DFT results

When Ga2SeS (R3m) is calculated with MACE-MPA-0+D3(BJ) (machine-learned potential), the formation energy is -0.64 eV per atom.
We ran PBEsol+D3(BJ) on neutral interstitial As (Asᵢ) in Ga₄Al₂As₅Sb (P3m1, trigonal) (36-atom supercell, referenced to the pure elements) (remark: doubtful: it includes the strain energy of another functional's geometry) and found that its formation energy is 1.47 eV.
We ran DFT (PBE) on hafnium zirconium nitride (Hf₅Zr₂N₇) (Immm, orthorhombic) and found that its formation energy is -1.76 eV per atom.
When a sheet of calcium cadmium chloride (CaCdCl₄) (C2/m, monoclinic) (number of layers: 1) is calculated with PBEsol+D3(BJ), the electron affinity is 4.04 eV.
We ran SevenNet-0 (machine-learned potential) on Zr₂NbMn₈Al intermetallic (P3m1, trigonal) and found that its shear modulus (Hill average) is 29.03 GPa, its Young's modulus (Hill average) is 82.40 GPa, its elastic constant C11 is 212.5 GPa, its elastic constant C12 is 150.3 GPa, its elastic constant C13 is 145.3 GPa and its elastic constant C33 is 223.2 GPa.
We ran DFT (PBE) on nickel titanium tantalum oxide (NiTiTa₂O₈) (Imm2, orthorhombic) and found that its largest spin moment on one atom is 1.548 μB.
We ran DFT (PBEsol) on the (010) surface plane of In₂Ga intermetallic (Fmmm, orthorhombic) (11.9 Å thick layer) and found that its surface energy is 0.47 J/m².
When the (110) surface plane of V₂N (divanadium nitride) (I4₁/amd, tetragonal) (7.0 Å thick layer) is calculated with DFT (PBEsol), the surface energy is 3.11 J/m².
When the In₃GaTe₂Se₂(100) surface (C2, monoclinic) (8.1 Å thick layer) is calculated with DFT (PBEsol) (remark: doubtful: the cells may differ in a second way, such as a distortion that only some of them made, so their differences needn't come from the stated change), the ionization energy is 4.87 eV.
When the (101̄0) surface plane of CsCaBr₃ (caesium calcium bromide) (P6₃/mmc, hexagonal) (13.4 Å thick layer) is calculated with r2SCAN meta-GGA, the ionization energy is 6.39 eV.
When Mn substituting for Ti in delta-TiH2 (Fm-3m) (1 in 8) is calculated with WC, the density of states within about 0.4 eV of the Fermi level is 0.419 states/eV per atom, the spin polarisation near the Fermi level is -17.54 %, the net spin moment of the cell is 2.706 μB and the largest spin moment on one atom is 2.793 μB.
When a sheet of CdI2-type ferrous bromide (P3̄m1, trigonal) (layer count 2) is calculated with r2SCAN+rVV10, the magnetic moment is 1.33 μB per atom.
When the (112̄0) surface plane of gallium aluminum nitride (GaAl₂N₃) (P3̄m1, trigonal) (7.3 Å thick layer) is calculated with DFT (PBEsol), the ionization energy is 4.58 eV.
When the GaAl₂PAs₂(112̄0) surface (P3m1, trigonal) (7.9 Å thick layer) is calculated with r2SCAN meta-GGA (remark: doubtful: it includes the strain energy of another functional's geometry), the surface energy is 0.84 J/m².
We ran r2SCAN meta-GGA on a neutral Al vacancy (V(Al)) (site 2 of 2) in ordered In₀.₆Al₀.₄As (R3m, rhombohedral) (40-atom supercell, referenced to the pure elements) and found that its formation energy is 3.91 eV.
When the (001) surface plane of ullmannite (nickel antimony sulfide) (5.9 Å thick layer) is calculated with DFT-LDA, the calculated band gap is 0.00 eV. In the lab, bulk NiSbS (P213) shows a band gap of 0 eV (metallic, no gap).